Crystal	Symmetry	Case	Method	Result	lab value
tetragonal Cd1 Ni6 Ta1	P4/mmm, No. 123	-2% biaxial strain parallel to (001)	DFT (PBEsol)	average volume per atom 11.9 Å³ per atom	-
rhombohedral As7 In8 N1	R3, No. 146	shear strain of +4.5% between the [1-100] and [0001] directions	r2SCAN meta-GGA	mean nearest-neighbor separation 2.494 Å; shortest bond length from As to its first coordination sphere 2.597 Å; longest As–neighbour distance in the first coordination sphere 2.822 Å	-
Sn3SiS4Se4	P2/m	+0.75% biaxial strain in the (100) plane	HLE17	average electron effective mass 0.52 mₑ	-
monoclinic C7H7NO2S4	P2_1/c, No. 14	-	r2SCAN+D3(BJ)	average volume per atom 11.8 Å³ per atom	volume 11.97 Å³/atom (100 K, diffraction)